Calculated properties

DFT-PBEsol predicts that CaZn5 (space group P6/mmm) has an average DOS within approximately ±0.2 eV of the Fermi level of 0.371 states/eV per atom. DFT-r2SCAN predicts that CoFe (space group P-6m2) (-0.5% biaxial strain in the (0001) plane) has an average DOS within approximately ±0.2 eV of the Fermi level of 0.987 states/eV per atom, a mean Fermi speed of 3.250 10⁵ m/s, a spin polarization around the Fermi energy of -74.13 %, a largest on-site spin moment of 2.796 Bohr magnetons, an energy difference ΔE with respect to the unstrained lattice of 0.857 meV atom⁻¹ and an average in-plane stress (σxx + σyy)/2 (tensile > 0) of -2.379 GPa. Experimentally, unstrained CoFe (ordered CsCl type, Pm-3m) has an ordered moment of 3.05 μB (for Fe, approximate). DFT (LDA) predicts that W2SiC (space group P4/mmm) has an average DOS within approximately ±0.2 eV of the Fermi level of 0.601 states/eV per atom and a mean Fermi speed of 4.984 10⁵ m/s. DFT-r2SCAN predicts that Pd2Si (space group P-62m) (-1% biaxial strain in the (0001) plane) has an average DOS within approximately ±0.2 eV of the Fermi level of 0.206 states/eV per atom, an energy difference ΔE with respect to the unstrained lattice of 1.510 meV atom⁻¹ and an average in-plane stress (σxx + σyy)/2 (tensile > 0) of -1.936 GPa. DFT-r2SCAN predicts that HSbTe3 (space group R-3) has an average DOS within approximately ±0.2 eV of the Fermi level of 0.454 states/eV per atom. DFT-PBEsol predicts that LaCd4 (space group I4/mmm) (+3.6% shear strain between [100] and [001]) has an average DOS within approximately ±0.2 eV of the Fermi level of 0.733 states/eV per atom, an energy difference ΔE with respect to the unstrained lattice of 2.715 meV atom⁻¹ and a shear stress component of 1.000 GPa. DFT-r2SCAN predicts that Ti2NiCu (space group P2_1/m) has an average DOS within approximately ±0.2 eV of the Fermi level of 0.626 states/eV per atom. DFT-PBE gives β-tin Si (space group I4_1/amd) an average DOS within approximately ±0.2 eV of the Fermi level of 0.357 states/eV per atom, a mean Fermi speed of 12.65 10⁵ m/s, a Hill-averaged shear modulus GH of 53.84 GPa, a Hill-averaged Young's modulus of 138.3 GPa, a relative energy E_rel (reference: C2/m structure) of 221.6 meV atom⁻¹ and a ν_VRH of 0.285. Experiment gives Si (Fd-3m) a shear modulus of 68.9 GPa, a Young's modulus of 160 GPa (roughly) and a Poisson's ratio of 0.23 (substrate, approximate). DFT-PBEsol gives Sr3Fe2O5 (space group Immm) (+1% biaxial strain in the (001) plane) an average DOS within approximately ±0.2 eV of the Fermi level of 0.510 states/eV per atom, a spin polarization around the Fermi energy of -71.67 %, a largest on-site spin moment of 2.133 Bohr magnetons and an average in-plane stress (σxx + σyy)/2 (tensile > 0) of 2.216 GPa. When unstrained Sr3Fe2O5 (Immm) is measured, the ordered moment is 2.76 μB (for Fe, 1.4 K, neutron powder diffraction). DFT (LDA) gives RuPt (space group P4/mmm) (+0.8% biaxial strain in the (001) plane) an average DOS within approximately ±0.2 eV of the Fermi level of 1.312 states/eV per atom, a mean Fermi speed of 4.916 10⁵ m/s, an energy difference ΔE with respect to the unstrained lattice of 2.675 meV atom⁻¹ and an average in-plane stress (σxx + σyy)/2 (tensile > 0) of 3.670 GPa. revPBE gives Ni3Cu5 (space group P2/m) (-0.75% biaxial strain in the (010) plane) (remark: doubtful) an average DOS within approximately ±0.2 eV of the Fermi level of 0.907 states/eV per atom. DFT-PBE gives CoAl (space group P-6m2) (remark: doubtful) an average DOS within approximately ±0.2 eV of the Fermi level of 0.629 states/eV per atom. DFT-r2SCAN gives KYIrO4 (space group I4mm) an average DOS within approximately ±0.2 eV of the Fermi level of 0.499 states/eV per atom, a spin polarization around the Fermi energy of -79.75 % and a largest on-site spin moment of 0.592 Bohr magnetons. DFT-PBEsol gives CrMoN2 (space group P-3m1) (-3% biaxial strain in the (10-10) plane) (remark: doubtful) an average DOS within approximately ±0.2 eV of the Fermi level of 0.658 states/eV per atom and a mean Fermi speed of 4.325 10⁵ m/s. DFT-PBE predicts that CsCl-type RhMn has an average DOS within approximately ±0.2 eV of the Fermi level of 0.789 states/eV per atom, a spin polarization around the Fermi energy of 77.54 % and a largest on-site spin moment of 3.417 Bohr magnetons. Experimentally, RhMn (tetragonal CuAu (L1_0) type, P4/mmm) has an ordered moment of 2.3 μB (for Mn, 77 K, neutron diffraction). rVV10 gives PdAg2Sn (space group Fm-3m) an average DOS within approximately ±0.2 eV of the Fermi level of 0.361 states/eV per atom and a mean Fermi speed of 8.826 10⁵ m/s. DFT (LDA) predicts that CuSn3O4 (space group P4mm) has an average DOS within approximately ±0.2 eV of the Fermi level of 0.221 states/eV per atom. DFT-r2SCAN gives IrO2 (space group P4_2/mnm) (+2% uniaxial strain along [001], other dimensions held) an average DOS within approximately ±0.2 eV of the Fermi level of 0.486 states/eV per atom, an energy difference ΔE with respect to the unstrained lattice of 8.702 meV atom⁻¹ and an applied uniaxial stress (σ > 0 for tension) of 12.91 GPa. WC predicts that In2O (space group Pn-3m) has an average DOS within approximately ±0.2 eV of the Fermi level of 0.504 states/eV per atom. DFT-PBEsol predicts that CuZr (space group Cmcm) has an average DOS within approximately ±0.2 eV of the Fermi level of 0.928 states/eV per atom. AM05 gives ThPt2Ge2 (space group P4/nmm) (+2% biaxial strain in the (001) plane) an average DOS within approximately ±0.2 eV of the Fermi level of 0.423 states/eV per atom. DFT-r2SCAN gives Ba3Al2Sn2 (space group Immm) (+1.6% biaxial strain in the (001) plane) an average DOS within approximately ±0.2 eV of the Fermi level of 0.319 states/eV per atom, an energy difference ΔE with respect to the unstrained lattice of 3.756 meV atom⁻¹ and an average in-plane stress (σxx + σyy)/2 (tensile > 0) of 1.112 GPa. DFT-PBEsol predicts that MnFe4Co2 (space group Fmm2) has an average DOS within approximately ±0.2 eV of the Fermi level of 1.046 states/eV per atom, a spin polarization around the Fermi energy of -7.72 % and a largest on-site spin moment of 2.604 Bohr magnetons. DFT-PBE gives ordered Hf0.8Zr0.2N (space group R-3m) (-0.5% biaxial strain in the (0001) plane) an average DOS within approximately ±0.2 eV of the Fermi level of 0.315 states/eV per atom, an energy difference ΔE with respect to the unstrained lattice of 0.826 meV atom⁻¹ and an average in-plane stress (σxx + σyy)/2 (tensile > 0) of -2.330 GPa. DFT (LDA) gives VNbSe4 (space group Cmmm) (-2% biaxial strain in the (001) plane) an average DOS within approximately ±0.2 eV of the Fermi level of 0.783 states/eV per atom and a largest on-site spin moment of 0.000 Bohr magnetons. DFT (LDA) gives MnCoNi6 (space group P4/mmm) (-1.6% biaxial strain in the (001) plane) an average DOS within approximately ±0.2 eV of the Fermi level of 1.263 states/eV per atom, a spin polarization around the Fermi energy of -54.18 % and a largest on-site spin moment of 3.113 Bohr magnetons. DFT-PBEsol predicts that Ge2CTe6 (space group C222) (remark: doubtful) has an average DOS within approximately ±0.2 eV of the Fermi level of 0.170 states/eV per atom. RPBE predicts that TiTa2NbC4 (space group P2/m) has an average DOS within approximately ±0.2 eV of the Fermi level of 0.344 states/eV per atom. optB88-vdW gives BaZrAu4Al4 (space group P4mm) (at 6 GPa) an average DOS within approximately ±0.2 eV of the Fermi level of 0.509 states/eV per atom. revPBE gives PtCdC2 (space group P4/nmm) (at 15 GPa) an average DOS within approximately ±0.2 eV of the Fermi level of 0.070 states/eV per atom. DFT-PBEsol predicts that Ti3Pd3GeSi2 (space group P-62m) (-3.6% biaxial strain in the (0001) plane) has an average DOS within approximately ±0.2 eV of the Fermi level of 0.636 states/eV per atom and an average in-plane stress (σxx + σyy)/2 (tensile > 0) of -10.67 GPa. DFT-PBE gives Li4NiPdAs4 (space group C2/m) (+0.5% biaxial strain in the (001) plane) an average DOS within approximately ±0.2 eV of the Fermi level of 0.194 states/eV per atom.